{"formula": "SiO2 (silica)", "sg": "P6222, #180", "lab value": "SiO2 (P42/mnm): optical gap = 8.75 eV (single crystal, 290 K, optical absorption threshold)", "xc": "vdW-DF2", "theoretical smallest direct gap [eV]": 5.696}
{"formula": "ordered MoS0.75SeTe0.25", "sg": "Cm, #8", "case": "under uniaxial strain of +1.6% in the [010] direction", "xc": "r2SCAN+rVV10", "theoretical smallest direct gap [eV]": 1.073}
{"formula": "S2 Se2 Sn1 Zr1", "sg": "P3m1, #156", "xc": "GW (G0W0@LDA)", "theoretical smallest direct gap [eV]": 1.022}
{"formula": "LaYO3", "sg": "P3m1", "xc": "MS2", "theoretical smallest direct gap [eV]": 4.686}
{"formula": "MgCd2S3", "sg": "P63mc", "case": "+2% biaxial strain in the (10-10) plane, other dimensions held", "xc": "HSE06@PBE", "theoretical smallest direct gap [eV]": 2.325}
{"formula": "ordered Mg0.25Zn0.75O", "sg": "Cm, #8", "case": "under uniaxial strain of +1% in the [001] direction", "lab value": "Mg0.25Zn0.75O (alloy, P63mc): band gap = 3.83 eV (film, optical absorption)", "xc": "PW91", "theoretical smallest direct gap [eV]": 1.409}
{"formula": "HgMg3S3Se", "sg": "P3m1", "xc": "HSE06@PBE", "theoretical smallest direct gap [eV]": 2.271}
{"formula": "Ag1 Cl2 Na1", "sg": "P4/mmm, #123", "xc": "r2SCAN", "theoretical smallest direct gap [eV]": 3.928}
{"formula": "Al1 B3 N4", "sg": "Pmm2, #25", "xc": "HSEsol", "theoretical smallest direct gap [eV]": 4.237}
{"formula": "Al4 N3 P1", "sg": "P-6m2, #187", "xc": "HSE06@PBE", "theoretical smallest direct gap [eV]": 2.287}
{"formula": "O6 Pb1 Sr2 Zr1", "sg": "P4/mmm, #123", "xc": "PBEsol", "theoretical smallest direct gap [eV]": 1.881}
{"formula": "vacancy-ordered double perovskite cesium tellurium chloride", "case": "(001) in-plane biaxial strain of +2%", "xc": "HSE06@PBE", "theoretical smallest direct gap [eV]": 3.678}
{"formula": "Sn3N4 (tin nitride)", "sg": "I-43d, #220", "lab value": "Sn3N4 (γ, spinel, Fd-3m): band gap = 1.55 eV", "xc": "PBE", "theoretical smallest direct gap [eV]": 0.237}
{"formula": "Al1 As2 B1", "sg": "Pmm2, #25", "xc": "rSCAN", "theoretical smallest direct gap [eV]": 0.946}
{"formula": "NaCl-type magnesium selenide", "lab value": "MgSe (zinc blende, F-43m): band gap = 4.05 eV (300 K)", "xc": "GW (G0W0@PBE)", "theoretical smallest direct gap [eV]": 3.783}
{"formula": "Li2 O6 Te1 Ti1", "sg": "R3, #146", "case": "fixed Li2ZrTeO6 cell", "lab value": "unstrained Li2 O6 Te1 Ti1 (Pnn2): band gap = 3.67 eV", "xc": "HSE06", "theoretical smallest direct gap [eV]": 3.873}
{"formula": "As2 Ga7 P5", "sg": "R3m, #160", "case": "(10-10) in-plane biaxial strain of +1.5%", "xc": "LAK", "theoretical smallest direct gap [eV]": 1.655}
{"formula": "Cd1 Ge1 O4 Sn2", "case": "nanosheet, fixed Sn2GeZnO4 cell", "xc": "revPBE", "theoretical smallest direct gap [eV]": 1.308}
{"formula": "ordered Mg0.5Zn0.5O", "sg": "P-3m1, #164", "case": "under uniaxial strain of -2.4% in the [11-20] direction", "lab value": "Mg0.5Zn0.5O (alloy, P63mc): band gap = 4.5 eV (film)", "xc": "HSE06@PBE", "theoretical smallest direct gap [eV]": 3.759}
{"formula": "beta-cadmium diphosphide", "lab value": "band gap = 2.02 eV (single crystal, 293 K)", "xc": "HSE06@PBE", "theoretical smallest direct gap [eV]": 2.297}
{"formula": "rock-salt SrSe", "sg": "Fm-3m", "lab value": "smallest direct gap = 4.47 eV (NaCl type, single crystal, 2 K, direct gap at X point)", "xc": "rSCAN", "theoretical smallest direct gap [eV]": 3.232}
{"formula": "Ga8P7As", "sg": "F-43m", "case": "+2.25% biaxial strain in the (111) plane", "xc": "r2SCAN", "theoretical smallest direct gap [eV]": 1.267}
{"formula": "ordered Al0.2Sc0.8N", "sg": "I4/m, #87", "xc": "optB88-vdW", "theoretical smallest direct gap [eV]": 1.210}
{"formula": "ordered In0.5Ga0.5P0.625As0.375", "sg": "Cm, #8", "case": "under uniaxial strain of +1.6% in the [010] direction", "xc": "HSE06", "theoretical smallest direct gap [eV]": 1.001}
{"formula": "Ba1 Fe2 Hf1 O6", "sg": "R3, #146", "xc": "HSE06", "theoretical smallest direct gap [eV]": 3.505, "largest spin moment on one atom [μB]": 4.121}
{"formula": "β-silicon nitride", "sg": "P63/m, #176", "case": "(10-10) in-plane biaxial strain of -1%", "lab value": "unstrained Si3N4 (cubic spinel, Fd-3m): band gap = 4.8 eV (powder, soft X-ray absorption and emission spectroscopy)", "xc": "HSE06@PBE", "theoretical smallest direct gap [eV]": 6.101}
{"formula": "Sr3Zr2TiO9", "sg": "Cmmm", "case": "+1.5% shear strain between [010] and [100]", "xc": "PBE0+D3(BJ)-ATM", "theoretical smallest direct gap [eV]": 5.221}
{"formula": "ordered AlAs0.5Sb0.5", "sg": "P-4m2, #115", "xc": "GW (G0W0@PBE)", "theoretical smallest direct gap [eV]": 1.213}
{"formula": "Sr2TiSnO6", "sg": "P4/mmm", "case": "at 2 GPa", "xc": "HSE06+D3(BJ)-ATM", "theoretical smallest direct gap [eV]": 3.913}
{"formula": "SnO2", "sg": "Fd-3m", "lab value": "SnO2 (tetragonal, P42/mnm): band gap = 3.6 eV", "xc": "HSEsol", "theoretical smallest direct gap [eV]": 3.438}
{"formula": "Al2 Ga1 N4 Y1", "sg": "P3m1, #156", "case": "under uniaxial strain of -2% in the [0001] direction", "xc": "GLLB-SC", "theoretical smallest direct gap [eV]": 4.053}
{"formula": "normal spinel magnesium aluminate", "case": "at p = 1.5 GPa", "xc": "GLLB-SC", "theoretical smallest direct gap [eV]": 9.039}